* trigonal Mg₂Zn₂S₃Se (P3m1): PBEsol GH 22.62 GPa, polycrystalline Young's modulus (Hill) 60.70 GPa, single-crystal elastic constant C11 98.03 GPa, single-crystal elastic constant C12 50.59 GPa, single-crystal elastic constant C13 41.91 GPa
* Ca2Pr3FeAl8 (R3m): PBE formation enthalpy -0.31 eV per atom
* orthorhombic Pd-Cu compound PdCu₇ (Pmm2): PBEsol formation enthalpy -0.02 eV per atom
* triclinic Sn₂SiGeSe₈ (P1̄), pressurized to 4 GPa: PBEsol density of electronic states g(E) within roughly 0.4 eV on either side of the Fermi level 0.285 states/eV per atom
* Ag2In (P63/mmc): PBE mean atomic volume 19.8 Å³ per atom
* monoclinic WMo₃S₆Se₂ (Cm), pressurized to 6 GPa: r2SCAN+D3(BJ) hole effective mass mh* harmonically averaged over directions 0.607 m_0
* monoclinic Ta₄Ru₂N₃ (tantalum ruthenium nitride) (C2/m), (001) biaxial strain, ε = +1.5%: PBEsol theoretical bandgap energy 0.00 eV
* rhombohedral Ga₃PO₇ (R3m), (0001) biaxial strain, ε = +2%: GFN1-xTB (tight binding) mean atomic volume 12.2 Å³ per atom; vs experiment: unstrained Ga3PO7 (R3m): volume = 10.98 Å³/atom (293 K, diffraction)
* tetragonal InGa₂Al₂As₅ (indium gallium aluminum arsenide) (I4̄m2), (001) biaxial strain, ε = +3%: r2SCAN+D3(BJ) hole effective mass mh* harmonically averaged over directions 0.139 m_0
* cubic TlHgCl₃ (thallium mercury chloride) (Pm3̄m): PET-MAD-S 1.6 (machine-learned potential) incompressibility 36 GPa
* rhombohedral Ag₂TaNbO₆ (silver tantalum niobium oxide) (R3): optB88-vdW hole effective mass mh* harmonically averaged over directions 1.868 m_0
* gamma-brass Ag₅Zn₈, +1.5% axial strain in the [111] direction: PBEsol unit cell dimension a 9.238 Å, mass density 8.953 g/cm^3, mean nearest-neighbour distance 2.629 Å, shortest Zn–neighbor distance in the first coordination shell 2.606 Å, distance from Zn to its farthest first-shell neighbor 2.969 Å, average transverse strain -0.573 %; vs experiment: unstrained Ag5Zn8 (cubic, I-43m): a = 9.349 Å